DFT-LDA predicts that hexagonal-diamond germanium (P6₃/mmc, no. 194) ((0001) biaxial strain, ε = +2.4%) has a cell volume per atom of 23 Å3/atom. Experiment gives unstrained Ge (Fd-3m) a volume of 22.64 Å³/atom (298 K, diffraction). DFT (PBEsol) predicts that ordered Sn₀.₇₅Si₀.₂₅ (P4̄m2, no. 115) (+1.6% uniaxial strain parallel to [110]) has a cell volume per atom of 31 Å3/atom. r²SCAN+rVV10 predicts that Zn3Bi2S2Cl8 (C2/m) has a cell volume per atom of 24 Å3/atom. PET-OMat-S (machine-learned potential) gives NiCdGe₈ (C222, no. 21) a cell volume per atom of 19 Å3/atom. r2SCAN meta-GGA predicts that scheelite-type silver perrhenate ((100) biaxial strain, ε = +2.4%) has a cell volume per atom of 14 Å3/atom. In the lab, unstrained AgReO4 (I41/a) shows a volume of 14.18 Å³/atom (297 K, diffraction). DFT (PBEsol) predicts that Fe₄Co₃Ni (P4/mmm, no. 123) has a cell volume per atom of 11 Å3/atom. DFT-LDA gives MoGeSi (Cm, no. 8) a cell volume per atom of 14 Å3/atom. DFT (PBEsol) predicts that InTaO₄ (indium tantalate) (P4̄m2, no. 115) (at a pressure of 2 GPa) has a cell volume per atom of 11 Å3/atom. Experiment gives InTaO4 (P2/c) at ambient pressure a volume of 11.98 Å³/atom (diffraction). PET-OMat-S (machine-learned potential) gives GdRu₂ (Fd3̄m, no. 227) ((001) biaxial strain, ε = -1.2%) a cell volume per atom of 18 Å3/atom. DFT (PBEsol) predicts that Ba₂PCl (R3̄m, no. 166) ((101̄0) biaxial strain, ε = +3%) has a cell volume per atom of 35 Å3/atom. Experiment gives unstrained Ba2PCl (R-3m) a volume of 35.15 Å³/atom (diffraction). PET-MAD-S 1.6 (machine-learned potential) gives In₂AlSb₃ (P3m1, no. 156) (-2% uniaxial strain parallel to [112̄0]) a cell volume per atom of 33 Å3/atom. SevenNet-0 (machine-learned potential) predicts that BaPd₂SbBi (Pmm2, no. 25) ((001) biaxial strain, ε = +2.4%) has a cell volume per atom of 27 Å3/atom. DFT (PBE) predicts that Y₄Fe₁₃B₄ (Cmmm, no. 65) has a cell volume per atom of 14 Å3/atom. vdW-DF-cx predicts that zinc-blende gallium nitride has a cell volume per atom of 12 Å3/atom. Experimentally, GaN (P63mc) has a volume of 11.52 Å³/atom (diffraction). PBE+D3(BJ) gives HfZrSnSe6 (P3m1) a cell volume per atom of 25 Å3/atom. PW91 predicts that ordered Ta₀.₅Nb₀.₅VO₅ (Amm2, no. 38) ((001) biaxial strain, ε = +3%) has a cell volume per atom of 17 Å3/atom. AM05 gives Na₃In₂Cl₅ (C2/m, no. 12) a cell volume per atom of 27 Å3/atom. DFT (PBE) predicts that beta-brass (CuZn) (Pm-3m) has a cell volume per atom of 13 Å3/atom. Experiment gives CuZn (Pm-3m) a volume of 12.77 Å³/atom (diffraction). DFT (PBEsol) gives TaNb₂VO₁₀ (P4̄, no. 81) ((001) biaxial strain, ε = -2.4%) a cell volume per atom of 13 Å3/atom. MACE-MPA-0 (machine-learned potential) gives PtNi₃GeSi₃ (Pm, no. 6) a cell volume per atom of 13 Å3/atom. DFT (PBE) gives Ba2MnOs4Si4 (Cmcm) a cell volume per atom of 20 Å3/atom. rev-vdW-DF2 predicts that ordered MoS₀.₇₅Te₁.₂₅ (Cm, no. 8) (-0.75% uniaxial strain parallel to [100]) has a cell volume per atom of 22 Å3/atom. DFT (PBEsol) gives Ag₃CuPd₂Sn₂ (Amm2, no. 38) a cell volume per atom of 17 Å3/atom. DFT (PBEsol) gives rutile vanadium dioxide a cell volume per atom of 10 Å3/atom. Measurements on it find a volume of 9.77 Å³/atom (diffraction).